At the HSE06 level, GaB2NAs2 (P3m1) shows a theoretical Eg of 0.87 eV.
At the r²SCAN level, VZrCN (P4/nmm, no. 129) (on the lattice of VTiCN) shows a density of electronic states g(E) within roughly 0.2 eV on either side of the Fermi level of 0.381 states/eV per atom.
At the PET-MAD-S 1.6 (machine-learned potential) level, Hf₂TiSiC₄ (P3m1, no. 156) shows a Hill shear modulus of 65.50 GPa, an E_VRH of 172.8 GPa, a c11 of 249.9 GPa, a c12 of 108.3 GPa, a c13 of 110.3 GPa and a c33 of 278.3 GPa.
At the MACE-MPA-0 (machine-learned potential) level, Cd₂SnSiBi₄ (I-42m, no. 121) shows a Hill shear modulus of 5.67 GPa, an E_VRH of 15.99 GPa, a c11 of 35.50 GPa, a c12 of 25.56 GPa, a c13 of 27.12 GPa and a c33 of 35.07 GPa.
According to HSE06, Ta₂NiIrPt₂Zn₂ (C222, no. 21) has a theoretical Eg of 0.00 eV.
According to PBEsol, TlGa₃Al₂As₆ (P3m1, no. 156) (remark: without LO-TO splitting) has a highest-frequency Γ mode without LO–TO splitting of 362 cm^-1.
According to AM05, W₅Mo (P4/mmm, no. 123) (on the lattice of Nb5Mo) has a density of electronic states g(E) within roughly 0.2 eV on either side of the Fermi level of 0.507 states/eV per atom.
At the PBEsol level, CdZn₇O₈ (P3m1, no. 156) shows a volume per atom of 12.2 Å³ per atom.
According to MACE-MPA-0 (machine-learned potential), Mg3Cu2In (P4/mmm) (on the lattice of Mg3Au2In) (remark: without LO-TO splitting) has a highest-frequency Γ mode without LO–TO splitting of 235 cm^-1.
At the r²SCAN level, ZrTi2Ga4 (I4/mmm) shows a theoretical density of 6.683 g/cm³, a mean nearest-neighbour distance of 2.633 Å, an a-axis length of 6.525 Å, a c-axis lattice parameter of 5.438 Å and an average Zr-site bond length (4 nearest neighbors) of 2.814 Å.
At the HSE06 level, pyrite-type PtSb2 (Pa-3) (-0.75% biaxial strain in the (001) plane) shows a volume per atom of 22.3 Å³ per atom. Experimentally, unstrained PtSb2 (Pa-3) has a volume of 22.28 Å³/atom (diffraction).
At the PET-MAD-S 1.6 (machine-learned potential) level, PbGe₃Si (Imm2, no. 44) (-1.5% uniaxial strain along [010]) shows a volume per atom of 25.6 Å³ per atom.
At the PBEsol level, InAl6P7 (Imm2) shows a lowest Γ-point phonon frequency excluding acoustic modes (imaginary reported as negative) of 61.17 cm^-1.
According to r²SCAN, CsHgInCl₆ (P312, no. 149) has a theoretical min. direct gap of 3.412 eV.
According to SCAN+rVV10, LaAg₄Zn (Cmmm, no. 65) has a density of electronic states g(E) within roughly 0.2 eV on either side of the Fermi level of 0.543 states/eV per atom.
According to HISS, ScPbIO₆ (P312, no. 149) has a theoretical Eg of 4.46 eV.
At the PBEsol level, CaScAs (P4/nmm, no. 129) (remark: doubtful) shows an electrical resistivity at 300 K of 88.6 μΩ cm.
According to BLYP, HfPt₂Ga (P6₃/mmc, no. 194) has a volume per atom of 18.3 Å³ per atom.
According to r²SCAN, Ba₂Sr₂P₂O (I4/mmm, no. 139) (+2% biaxial strain in the (001) plane, other dimensions held) has a strain energy Es of 8.816 meV per atom and an avg. in-plane stress (+ = tension) of 2.356 GPa.
According to PBEsol, W₃In (Pm-3n, no. 223) has a lowest Γ-point phonon frequency excluding acoustic modes (imaginary reported as negative) of 77.99 cm^-1, an electron-phonon coupling parameter of 0.500 and an electron mean free path λ (300 K) of 4.672 nm.
At the HSE06 level, LiAg2Ga3O6 (C2/m) shows a theoretical Eg of 2.54 eV.
At the M06-SX level, Ag₂CdGeSe₂Te₂ (C2, no. 5) (-0.5% uniaxial strain along [010]) shows a theoretical Eg of 0.86 eV.
According to HSE03, diphosphorus triselenide (P-3m1, no. 164) has a theoretical Eg of 0.39 eV.
At the MACE-MPA-0 (machine-learned potential) level, MgAl₂TiO₆ (R3, no. 146) shows a lowest Γ-point phonon frequency excluding acoustic modes (imaginary reported as negative) of 223.4 cm^-1.